NdCo4Ga (P6/mmm) by r²SCAN (remark: 4f moments left out) -> net magnetic moment 0.0 μB per atom [measured: NdCo4Ga (alloy, P6/mmm): saturation moment per atom 1.117 μB (4 K, magnetisation to 9 T)]
TlGa32Al15O72 (P3) by r²SCAN -> net magnetic moment 0.0 μB per atom
Pb2CdBr6 (P-3) by r2SCAN+rVV10 -> net magnetic moment 0.0 μB per atom
scandium rhodium telluride Sc₆RhTe₂ (P6̄2m, No. 189) by r2SCAN+rVV10 (remark: the magnetic order is undecided) -> net magnetic moment 0.1 μB per atom
Li3AgNb8O22 (P1) by r2SCANh -> net magnetic moment 0.0 μB per atom
GeHgN₂ (Pna2₁, No. 33) by HSE06 -> net magnetic moment 0.0 μB per atom
cobalt vanadium selenide CoV₂Se₄ (C2/m, No. 12) by r²SCAN (remark: the magnetic order is undecided) -> net magnetic moment 0.0 μB per atom
Ca3Ru2O7 (Cmc21) by r²SCAN (remark: the magnetic order is undecided) -> net magnetic moment 0.3 μB per atom
YZrGa intermetallic (I4/mmm, No. 139) by PBEsol -> net magnetic moment 0.0 μB per atom
yttrium iron chromium oxide Y₂FeCrO₆ (P2₁/c, No. 14) by r2SCANh -> net magnetic moment 0.2 μB per atom
thortveitite-type nickel pyroarsenate by r²SCAN -> net magnetic moment 0.0 μB per atom
Ag₂SiTe₄Zn (I4̄, No. 82) by HSE06 -> net magnetic moment 0.0 μB per atom
B2 CdHo by r²SCAN (remark: 4f moments left out) -> net magnetic moment 0.0 μB per atom
beryllium gallium sulfide BeGa₂S₄ (I4̄, No. 82) by PBEsol -> net magnetic moment 0.0 μB per atom
Ge₃SeTe₂ (P3m1, No. 156) by r2SCAN+rVV10 -> net magnetic moment 0.0 μB per atom
RbBa₂Bi₅ intermetallic (Cmc2₁, No. 36) by r2SCAN+rVV10 -> net magnetic moment 0.0 μB per atom
iron aluminum germanide Fe₄AlGe (P3m1, No. 156) by r2SCAN+rVV10 -> net magnetic moment 1.5 μB per atom
NiO₆TeZn₂ (C2/c, No. 15) by r2SCAN+U (remark: the magnetic order is undecided) -> net magnetic moment 0.2 μB per atom
Ba3In2P4 (C2/c) by r2SCAN+rVV10 -> net magnetic moment 0.0 μB per atom
barium chromium oxide Ba₅Cr₅O₁₄ (P3̄m1, No. 164) by HSE06 -> net magnetic moment 0.0 μB per atom
copper mercury indium selenide CuHg₂InSe₄ (I4̄2m, No. 121) by r²SCAN -> net magnetic moment 0.0 μB per atom
Chevrel-phase Mo₃Te₄ by PBEsol -> net magnetic moment 0.0 μB per atom
Pb5Cu2(CO3)(SO4)3(OH)6 (Pmn21) by r²SCAN -> net magnetic moment 0.0 μB per atom
CuFNbO₃ (P1̄, No. 2) by r2SCAN+rVV10 -> net magnetic moment 0.0 μB per atom
NaGe3SbTe5 (R3m) by r2SCAN+rVV10 -> net magnetic moment 0.0 μB per atom
hafnium zirconium tin nitride Hf₂ZrSnN (Cmcm, No. 63) by r²SCAN -> net magnetic moment 0.0 μB per atom
AsCuSiZr (P4/nmm, No. 129) by r²SCAN -> net magnetic moment 0.0 μB per atom
yttrium copper antimonide Y₁₂Cu₅Sb (Immm, No. 71) by PBEsol -> net magnetic moment 0.0 μB per atom
yttrium zirconium nitride Y₂Zr₂N₃ (Cm, No. 8) by r²SCAN -> net magnetic moment 0.0 μB per atom
sodium gallium telluride NaGaTe₂ (I4/mcm, No. 140) by r2SCAN+rVV10 -> net magnetic moment 0.0 μB per atom
B2 AuLu (Pm3̄m, No. 221) by r²SCAN -> net magnetic moment 0.0 μB per atom
Gd2S3-type Y2O3 (Pnma) by r²SCAN -> net magnetic moment 0.0 μB per atom